monoclinic Cd3Zn2STe4 [Cm], -3.6% biaxial strain parallel to (010) by DFT-PBEsol -> V/N 28 Å3/atom
cubic Co2FeAl [Fm-3m], -1.2% strain applied along the [001] axis by DFT-HSE06 -> net magnetization 1.3 μB/atom; vs measured: unstrained Co2FeAl (L2_1 Heusler, partly disordered, Fm-3m): saturation moment per atom = 1.323 μB (SQUID magnetometry)
cubic NiF3 [Pm-3m] by PBEsol+U -> lowest zone-center optical phonon frequency (negative if imaginary) 105.2 cm⁻¹
orthorhombic O [Cmcm], under 3 GPa by vdW-DF-cx -> V/N 10 Å3/atom
diamond-cubic Ge [Fd-3m] by PBEsol+SOC -> average DOS within approximately ±0.4 eV of the Fermi level 0.043 states/eV per atom
rhombohedral LiSnBi [R-3m] by r2SCAN+D3(BJ) (remark: doubtful: it includes the strain energy of another functional's geometry) -> formation enthalpy -0.2 eV atom⁻¹
hexagonal ZrNi2Zn3 [P6/mmm] by SOGGA -> lowest zone-center optical phonon frequency (negative if imaginary) 21.35 cm⁻¹
HfPd2Si [P63/mmc], on the lattice of HfPd2Al by DFT-PBEsol -> electrical resistivity at 300 K 42 μΩ-cm
monoclinic PtNiSe4 [P2/m] by HSE06+D3(BJ) -> formation enthalpy -0.4 eV atom⁻¹
trigonal Ru3Zr2Si [P-3m1] by DFT-r2SCAN -> polycrystalline transverse sound velocity 3.349 km/s, Θ_D (elastic) 444.9 K
hexagonal LuHAt2 [P63/mmc], under 4 GPa by HSE06+D3 -> a-axis lattice constant 3.884 Å, cell parameter along the c axis 14.95 Å, calculated density 10.13 g/cm^3, average nearest-neighbor distance 2.673 Å, shortest H–neighbor distance in the first coordination shell 2.243 Å, maximum first-shell H–neighbour separation r_max 2.243 Å
orthorhombic Pt3Au6ZnHg2 [Cmm2], -2% biaxial strain parallel to (100) by PET-OMat-S (machine-learned potential) -> lowest zone-center optical phonon frequency (negative if imaginary) 40.55 cm⁻¹
TiAl2 [Cmmm], -1% biaxial strain in the (100) plane by r2SCAN+D3(BJ)-ATM -> average DOS within approximately ±0.2 eV of the Fermi level 0.403 states/eV per atom, strain-induced change in total energy 2.479 meV/atom, direction-averaged in-plane stress σ_ip (positive for tension) -2.588 GPa
tetragonal Hf2VPt [P4/mmm] by DFT-PBEsol -> average DOS within approximately ±0.2 eV of the Fermi level 0.983 states/eV per atom, average band velocity magnitude at E_F 3.612 10⁵ m/s, orientationally averaged unscreened plasma frequency 5.013 eV, unscreened plasma energy in the basal plane 5.361 eV, ω_p ∥ c 4.231 eV, orientation-averaged ρλ product 8.466 10⁻¹⁶ Ω m²
HfTiMnRu [P4mm] by DFT-PBEsol -> bulk elastic modulus 198 GPa
monoclinic Na2CrOCl5 [Cm] by DFT-r2SCAN (remark: doubtful) -> effective mass of electrons 8.46 m₀
rhombohedral Al5P4Sb [R3m], -0.5% biaxial strain parallel to (0001) by DFT-r2SCAN -> V/N 22 Å3/atom
orthorhombic In2GaBP3Sb [Amm2] by TM (remark: doubtful: the cell isn't fully relaxed) -> harmonic mean of the directional hole effective masses 0.173 m₀, alloy formation enthalpy from the Amm2 parent compounds In3BP3Sb and Ga3BP3Sb 28.88 meV/atom
orthorhombic Ti2WAl5 [Pmmm] by DFT-HSE06 -> lowest zone-center optical phonon frequency (negative if imaginary) 143.4 cm⁻¹
ZnBe4SSe4 [I-4m2] by PET-MAD-S 1.6 (machine-learned potential) -> formation enthalpy -1.0 eV atom⁻¹
rhombohedral AuBiTe2 [R-3m], with the lattice vectors of InBiTe2 by DFT-HSE06 -> lowest zone-center optical phonon frequency (negative if imaginary) -61.25 cm⁻¹
BaPt2Al2 [I4/mmm] by DFT-r2SCAN -> ρ_0λ along c 32.91 10⁻¹⁶ Ω m²
triclinic PdPt2TeS4Se [P1] by r2SCAN+rVV10 -> average DOS within approximately ±0.4 eV of the Fermi level 0.263 states/eV per atom
YZr3 [Pmm2] by DFT-PBEsol (remark: without LO-TO splitting) -> highest phonon wavenumber at q = 0 (without LO–TO splitting) 174 cm⁻¹
rhombohedral WCu5 [R32] by PBEsol+SOC -> average DOS within approximately ±0.2 eV of the Fermi level 0.858 states/eV per atom, largest atomic spin magnetic moment 0.182 Bohr magnetons, maximum absolute m_orb over all atomic sites 0.024 Bohr magnetons
CaTiCu2 [P4/mmm] by MACE-MPA-0 (machine-learned potential) -> arithmetic mean of the Voigt and Reuss shear moduli 32.74 GPa, Young's modulus E in the Hill approximation 84.34 GPa, elastic stiffness constant C11 103.2 GPa, elastic stiffness constant C12 52.48 GPa, elastic stiffness constant C13 41.49 GPa, elastic stiffness constant C33 119.7 GPa
SrAl2C2 [P-3m1] by DFT-PBEsol -> lowest zone-center optical phonon frequency (negative if imaginary) 143.6 cm⁻¹, average electronic part of the relative permittivity 10.28, long-wavelength refractive index n_∞ averaged over polarisation directions 3.206
trigonal Ge3N4 [P31c], +1.2% biaxial strain parallel to (11-20) by DFT-PBEsol (remark: doubtful: the cell isn't fully relaxed) -> lowest zone-center optical phonon frequency (negative if imaginary) 113.1 cm⁻¹, average electronic part of the relative permittivity 5.271, long-wavelength refractive index n_∞ averaged over polarisation directions 2.296; vs measured: unstrained Ge3N4 (Fd-3m): refractive index = 2.4 (Brillouin scattering combined with laser ultrasonics)
tetragonal SrLa2Cu [P4mm] by PBEsol+D3(BJ) -> formation enthalpy 0.1 eV atom⁻¹
monoclinic Cs2Rb2AuI2Cl [P2/m] by MGGAC (remark: doubtful) -> harmonic mean of the directional hole effective masses 2.216 m₀
orthorhombic MgAgAl [Cmcm] by EAM (force field) -> V/N 20 Å3/atom
cubic MoPbO4 [P213] by DFT-r2SCAN -> formation enthalpy -1.9 eV atom⁻¹; vs measured: MoPbO4 (wulfenite, I41/a): formation enthalpy = -1051.9 kJ/mol (298.15 K)